{"formula": "Cl7IMo2O2", "sg": "P1", "case": "biaxial ε_∥ = -1.5%, (100) plane", "xc": "rev-vdW-DF2", "calculated smallest direct gap [eV]": 0.572}
{"formula": "Cs2BaCd2Te4 (cesium barium cadmium telluride)", "sg": "C2/m", "xc": "HSE06 hybrid DFT", "calculated smallest direct gap [eV]": 2.269}
{"formula": "As3Ga3InSb", "sg": "P1", "xc": "HSE06 hybrid DFT", "calculated smallest direct gap [eV]": 0.638}
{"formula": "Ag4SiGeS6", "sg": "Cm", "case": "at 8 GPa", "xc": "DFT (PBEsol)", "calculated smallest direct gap [eV]": 0.950}
{"formula": "orthorhombic SeSn", "sg": "Pnma", "case": "applied [100]–[001] shear of +4.5%", "xc": "HSE06 hybrid DFT", "calculated smallest direct gap [eV]": 1.401, "measured": "unstrained SeSn (orthorhombic layered, Pnma): smallest direct gap 1.06 eV (single crystal, 300 K, spectroscopic ellipsometry)"}
{"formula": "Zr2NiS4", "sg": "Cm", "case": "-3% uniaxial strain along [010]", "xc": "HSE06 hybrid DFT", "calculated smallest direct gap [eV]": 0.547}
{"formula": "Hf2SiGeO8", "sg": "I-4m2", "xc": "ωB97X", "calculated smallest direct gap [eV]": 12.22, "median energy of the optical transitions [eV]": 17.66}
{"formula": "InBr3 (indium bromide)", "case": "sheet", "xc": "HSEsol", "calculated smallest direct gap [eV]": 4.175}
{"formula": "NiCl2 (nickel chloride)", "sg": "P21/c", "case": "constrained to the PdCl2 lattice", "xc": "MN15", "calculated smallest direct gap [eV]": 4.892, "measured": "unstrained NiCl2 (R-3m): band gap 4.7 eV (single crystal, 100 K, photoconductivity)"}
{"formula": "MgLa2TiO6 (magnesium lanthanum titanium oxide)", "sg": "R-3", "xc": "HSE06 hybrid DFT", "calculated smallest direct gap [eV]": 5.078, "hole mass (harmonic mean over directions) [m_e]": 1.046}
{"formula": "At2Sr", "sg": "P-3m1", "case": "constrained to the CaAt2 lattice", "xc": "HSE06+D3", "calculated smallest direct gap [eV]": 3.936, "shear modulus (Hill average) [GPa]": 6.57, "Young's modulus (Hill average) [GPa]": 17.32, "elastic constant C11 [GPa]": 29.68, "elastic constant C12 [GPa]": 11.19, "elastic constant C13 [GPa]": 10.08}
{"formula": "Ga3AuO6 (gallium gold oxide)", "sg": "P-1", "xc": "r2SCAN meta-GGA", "calculated smallest direct gap [eV]": 1.965}
{"formula": "CdSe (cadmium selenide)", "sg": "P63/mmc", "xc": "B1WC", "remark": "doubtful", "calculated smallest direct gap [eV]": 1.280, "measured": "CdSe (P63mc): band gap 1.73 eV (bulk)"}
{"formula": "rock-salt BrK", "sg": "Fm-3m", "xc": "DFT (PBEsol)", "calculated smallest direct gap [eV]": 4.328, "measured": "optical gap 6.7 eV (lowest absorption peak)"}
{"formula": "BaSn2Te3 (barium tin telluride)", "sg": "P-3m1", "case": "+2.4% axial strain along [0001] at fixed cross-section", "xc": "PBE0", "calculated smallest direct gap [eV]": 1.418}
{"formula": "K2PtI6 (potassium platinum iodide)", "sg": "P4/mnc", "xc": "rSCAN", "calculated smallest direct gap [eV]": 1.014, "measured": "optical gap 1.36 eV (powder)"}